## RuAs3 (space group P-1)
DFT (r2SCAN) results
unit cell dimension a: 6.222 Å
b lattice parameter: 6.330 Å
unit-cell parameter c: 8.641 Å
ρ_calc: 7.385 g cm⁻³
average nearest-neighbor distance ⟨dNN⟩: 2.419 Å
shortest interatomic contact: 2.401 Å

## RbErO2 (space group R-3m), Zr_Er, 1 in 7
DFT-PBEsol results
unit cell dimension a: 3.424 Å
unit-cell parameter c: 19.28 Å
mean distance between the dopant and its 6 nearest neighbours: 2.144 Å
relative change in mean atomic volume: -0.787 %

## VPt3 (space group Pm-3m), Zn substituting for Pt, 1 in 24
DFT (r2SCAN) results
unit cell dimension a: 3.896 Å
mean distance between the dopant and its 12 nearest neighbours: 2.742 Å
relative change in mean atomic volume: -0.203 %

## SrCaHf2O6 (space group Imm2), Zr_Hf, 1 in 6
DFT (r2SCAN) results
unit cell dimension a: 5.767 Å
b lattice parameter: 8.051 Å
unit-cell parameter c: 5.734 Å
mean distance between the dopant and its 6 nearest neighbours: 2.093 Å
relative change in mean atomic volume: 0.296 %

## P2Se3 (space group C2/m)
HSE06+D3 results
unit cell dimension a: 12.85 Å
b lattice parameter: 3.519 Å
unit-cell parameter c: 10.73 Å
ρ_calc: 4.356 g cm⁻³
average nearest-neighbor distance ⟨dNN⟩: 2.279 Å
lattice parameter β (conventional cell): 110.1 °

## BaHfAs2O8 (space group P-3)
DFT (r2SCAN) results
unit cell dimension a: 5.278 Å
unit-cell parameter c: 7.686 Å

## Be3Cd2Zn2Se7 (space group Cm)
DFT (r2SCAN) results
unit cell dimension a: 6.805 Å
b lattice parameter: 3.929 Å
unit-cell parameter c: 23.06 Å

## Sr2Pd3AlSi4 (space group C222)
DFT (r2SCAN) results
unit cell dimension a: 5.953 Å
b lattice parameter: 5.978 Å
unit-cell parameter c: 10.48 Å

## strontium zinc oxide (space group R-3m), S_O, 1 in 14
DFT (r2SCAN) results
unit cell dimension a: 3.856 Å
unit-cell parameter c: 18.22 Å
mean dopant–nearest-neighbour distance: 2.043 Å
relative change in mean atomic volume: 3.478 %

## rock salt indium monotelluride, S_Te, 1 in 16
DFT (r2SCAN) results
unit cell dimension a: 6.199 Å
mean distance between the dopant and its 6 nearest neighbours: 2.947 Å
relative change in mean atomic volume: -1.510 %

## CaCu2O3 (space group Pmmn), Pd substituting for Cu, 1 in 16
DFT (r2SCAN) results
remark: doubtful: the k-mesh, or the interpolation on it, may be too coarse
unit cell dimension a: 4.089 Å
b lattice parameter: 10.10 Å
unit-cell parameter c: 3.572 Å

## Nb6WCN6 (space group Cm), O_N (site 3 of 6), 1 in 12
DFT (r2SCAN) results
unit cell dimension a: 18.00 Å
b lattice parameter: 2.946 Å
unit-cell parameter c: 5.861 Å
mean distance between the dopant and its 6 nearest neighbours: 2.248 Å
relative change in mean atomic volume: 0.121 %

## TaMoS4 (space group Pc)
r2SCAN+D3(BJ) results
unit cell dimension a: 6.334 Å
b lattice parameter: 6.517 Å
unit-cell parameter c: 5.633 Å
ρ_calc: 6.058 g cm⁻³
average nearest-neighbor distance ⟨dNN⟩: 2.416 Å
lattice parameter β (conventional cell): 107.2 °

## Zr3RhGa5 (space group P31m)
DFT (r2SCAN) results
unit cell dimension a: 6.642 Å
unit-cell parameter c: 4.048 Å

## Ta4Nb4CN3 (space group P3m1), W_Ta (site 2 of 4), 1 in 16
DFT (r2SCAN) results
unit cell dimension a: 3.113 Å
unit-cell parameter c: 19.44 Å
mean distance between the dopant and its 3 nearest neighbours: 2.153 Å
relative change in mean atomic volume: -0.292 %

## SrGa2Se2Te2 (space group Cccm), Cl substituting for Se, 1 in 8
DFT (r2SCAN) results
unit cell dimension a: 6.620 Å
b lattice parameter: 11.25 Å
unit-cell parameter c: 11.50 Å
mean distance between the dopant and its 2 nearest neighbours: 2.893 Å
relative change in mean atomic volume: -0.459 %

## iron monoaluminide (space group Pm-3m), Ta_Fe, 1 in 16
DFT-PBEsol results
unit cell dimension a: 2.870 Å
mean distance between the dopant and its 8 nearest neighbours: 2.645 Å
relative change in mean atomic volume: 2.606 %

## Cu2CdGeSeTe3 (space group Cm)
hybrid DFT (HSE06) results
unit cell dimension a: 8.601 Å
b lattice parameter: 8.647 Å
unit-cell parameter c: 7.252 Å
ρ_calc: 5.864 g cm⁻³
average nearest-neighbor distance ⟨dNN⟩: 2.525 Å
lattice parameter β (conventional cell): 125.6 °

## NbNiB2 (space group Pnma)
DFT (r2SCAN) results
unit cell dimension a: 5.997 Å
b lattice parameter: 3.125 Å
unit-cell parameter c: 8.159 Å
ρ_calc: 7.525 g cm⁻³
average nearest-neighbor distance ⟨dNN⟩: 2.009 Å
shortest interatomic contact: 1.813 Å

## Ca4Cu (space group Pm-3m), Li_Cu, 1 in 8
DFT (r2SCAN) results
unit cell dimension a: 5.732 Å
mean distance between the dopant and its 6 nearest neighbours: 2.973 Å
relative change in mean atomic volume: 1.569 %

## In4Al4P5Sb3 (space group Pm)
DFT (r2SCAN) results
unit cell dimension a: 8.407 Å
b lattice parameter: 4.187 Å
unit-cell parameter c: 12.50 Å

## MoPt6Pd (space group P4/mmm), Cu substituting for Pt (next to 4 Pd and 8 Pt), 1 in 24
DFT (r2SCAN) results
unit cell dimension a: 3.925 Å
unit-cell parameter c: 7.833 Å
mean distance between the dopant and its 12 nearest neighbours: 2.778 Å
relative change in mean atomic volume: -0.550 %

## TaPt2 (space group I4/mmm), Al_Pt, 1 in 18
DFT (r2SCAN) results
unit cell dimension a: 3.394 Å
unit-cell parameter c: 8.417 Å
mean distance between the dopant and its 10 nearest neighbours: 2.780 Å
relative change in mean atomic volume: 0.026 %

## TiTaNbIr (space group F-43m)
DFT (r2SCAN) results
unit cell dimension a: 6.368 Å
ρ_calc: 13.22 g cm⁻³
average nearest-neighbor distance ⟨dNN⟩: 2.757 Å
shortest interatomic contact: 2.757 Å

## In8P2As3Sb3 (space group Cm), Pb_In (site 1 of 8), 1 in 24
DFT (r2SCAN) results
unit cell dimension a: 7.639 Å
b lattice parameter: 4.412 Å
unit-cell parameter c: 29.06 Å
mean distance between the dopant and its 4 nearest neighbours: 2.860 Å
relative change in mean atomic volume: 0.840 %

## Hg6SSe2Te3 (space group P1), I_Te (site 1 of 3), 1 in 9
DFT (r2SCAN) results
unit cell dimension a: 4.512 Å
b lattice parameter: 8.980 Å
unit-cell parameter c: 10.04 Å
mean distance between the dopant and its 4 nearest neighbours: 3.153 Å
relative change in mean atomic volume: 1.343 %

## MoPt15N32 (space group R-3)
DFT (r2SCAN) results
unit cell dimension a: 13.68 Å
unit-cell parameter c: 8.380 Å

## Ir3NiSi2 (space group P-4m2)
DFT (r2SCAN) results
unit cell dimension a: 3.915 Å
unit-cell parameter c: 5.549 Å

## Sb2STe2 (space group R-3m)
r2SCAN+D3(BJ) results
unit cell dimension a: 4.153 Å
unit-cell parameter c: 29.91 Å
expt.: a = 4.168, c = 29.483 Å

## Rb2NaAlH6 (space group Fm-3m), Sn_Al, 1 in 4
DFT (r2SCAN) results
unit cell dimension a: 8.418 Å
mean distance between the dopant and its 6 nearest neighbours: 1.956 Å
relative change in mean atomic volume: 5.329 %

## chalcopyrite CuBS2, Au_B, 1 in 8
DFT (r2SCAN) results
unit cell dimension a: 5.014 Å
unit-cell parameter c: 9.397 Å
mean distance between the dopant and its 4 nearest neighbours: 2.366 Å
relative change in mean atomic volume: 5.027 %

## In2TeS4 (space group I4/m)
DFT (r2SCAN) results
unit cell dimension a: 7.419 Å
unit-cell parameter c: 6.797 Å
ρ_calc: 4.309 g cm⁻³
average nearest-neighbor distance ⟨dNN⟩: 2.529 Å
shortest interatomic contact: 2.499 Å